We ran HSE06 hybrid DFT on zinc blende ZnS (under biaxial strain of +0.5% in the (111) plane) and found that its calculated band gap is 3.33 eV. Experimentally, unstrained ZnS (β, zincblende, F-43m) has a band gap of 3.84 eV.

We ran HSE06 hybrid DFT on TiTaAgAl (Pmmm) and found that its calculated band gap is 0.00 eV.

We ran HSE06 hybrid DFT on AgCuIn (I4mm) (under biaxial strain of -1.5% in the (100) plane) and found that its calculated band gap is 0.00 eV.

We ran HSE12s on HfNb2N (P4/nmm) and found that its calculated band gap is 0.00 eV.

When CsRb2BiF6 (R3) is calculated with GGA-PBEsol, the calculated band gap is 4.87 eV.

We ran DFT-LDA on CrAu3 (Pm-3m) and found that its calculated band gap is 0.00 eV.

We ran HSE06 hybrid DFT on Cs2Y2S3Te (P3m1) (under biaxial strain of -3% in the (0001) plane) and found that its calculated band gap is 1.29 eV.

When AlSb (F-43m) (-3% uniaxial strain along [111]) is calculated with revPBE0, the calculated band gap is 2.13 eV. Measurements on unstrained AlSb (F-43m) find a band gap of 1.6 eV.